Simulation summary

| Crystal | Symmetry | Case | Method | Remark | Calculated energy gap [eV] | experimental value |
|---|---|---|---|---|---|---|
| MgHg4Te5 | R3m | (010) surface, 6.9 Å film | hybrid DFT (HSE06) | doubtful: the cell's symmetry or starting geometry may have kept it from a lower structure | 1.6 | - |
| K2TaNbO6 | Fm-3m, #225 | - | LDA (VWN) | - | 1.8 | KTa0.5Nb0.5O3 (alloy): band gap = 3.6 eV |
| AlGeO3 | P-31m | (11-20) surface, 7.3 Å film | DFT (LDA) | - | 2.6 | - |
| α-Nb3Br8 | - | free-standing 2D crystal, thickness of 2 layers | DFT (LDA) | - | 0.0 | bulk Nb3Br8 (layer-dimerized low-temperature phase, R-3m): optical gap = 0.37 eV (single crystal, FTIR transmission spectroscopy) |
| TiSi | Cmcm, #63 | (0 1 0) slab, 9.3 Å thick layer | hybrid DFT (HSE06) | - | 0.0 | bulk TiSi (Pnma): band gap = 0 eV (metallic, no gap) |
| Pd2In3 | P4/mbm, #127 | - | v2-sregTM | - | 0.0 | - |
| CaNiGa2 | Cmcm, #63 | (1 1 0) slab, 11.2 Å thick layer | SG4 | - | 0.0 | - |
| Sb2OS2 | Cmc21 | (100) surface, 7.7 Å film | HISS+SOC | doubtful: the cells may differ in a second way, such as a distortion that only some of them made, so their differences needn't come from the stated change | 2.3 | - |
| WSnS4 | Pmmn, #59 | free-standing 2D crystal, thickness of 4 layers | HISS | - | 0.0 | - |
| Ta | Pm-3n | - | HSE12s | - | 0.0 | Ta (Im-3m): band gap = 0 eV (a metal, no gap) |
| SrMg2Ag4 | I4/mmm, #139 | (1 0 0) slab, 7.2 Å thick layer | BLYP | - | 0.0 | - |
| Hf4InGaC2 | C2/m | - | BEEF-vdW | - | 0.0 | - |
| MnFeCoNi | P3m1, #156 | (11-20) slab, 6.1 Å thick layer | DFT (r2SCAN) | - | 0.0 | - |
| LaY5As6 | C2/m | (010) surface, 12.3 Å film | DFT (PBEsol) | - | 0.0 | - |
| Cu3AsS4 | P-43m, #215 | - | optB86b-vdW | - | 0.0 | Cu3AsS4 (Pmn21): band gap = 1.24 eV |
| CdZnHg2STe3 | Amm2 | - | hybrid DFT (HSE06) | - | 0.7 | - |
| KGaH2 | Cmcm | - | hybrid DFT (HSE06) | - | 1.9 | - |
| Ta3MoSi2 | Fmm2, #42 | (1 1 0) slab, 6.5 Å thick layer | DFT (PBEsol) | - | 0.0 | - |
| Ge5Si | P-62m | (10-10) surface, 11.9 Å film, hydrogen-capped | HSEsol | - | 1.4 | - |
| AuCoS2 | R-3m, #166 | - | PBEsol+DMFT | - | 0.2 | - |
| Rh2AsBi | P21/c, #14 | (0 1 0) slab, 9.8 Å thick layer | DFT (r2SCAN) | - | 0.0 | - |
| MgCd2ZnSe4 | P3m1, #156 | (11-20) slab, 8.4 Å thick layer | HISS | - | 3.2 | - |
| Fe2Si | P-3m1, #164 | (11-20) slab, 7.8 Å thick layer | hybrid DFT (HSE06) | - | 0.0 | - |
| Rb4KF5 | I4/mmm, #139 | - | hybrid DFT (HSE06) | - | 7.6 | - |
| Cs4RuO4 | I4/m | - | HISS | not the ground state | 2.8 | - |
| Ag4Hg2SiGeS8 | Pm | - | HSE12s | - | 1.7 | - |
| Cu2ZnSnSe3Te | Cm, #8 | - | DFT (PBEsol) | - | 0.0 | - |
| SrPtCuAl5 | Imm2 | (010) surface, 7.3 Å film | hybrid DFT (HSE06) | - | 0.0 | - |
| Cu4Mg2SiGeSe7S | Pm, #6 | - | TASK | - | 1.2 | - |
| VRh2Pt | Ama2, #40 | - | HISS | - | 0.0 | - |
| ScZrSe3 | P-6c2, #188 | - | DFT (PBEsol) | - | 0.0 | - |
| V10Co | C2/m | (001) surface, 11.1 Å film | hybrid DFT (HSE06) | - | 0.0 | - |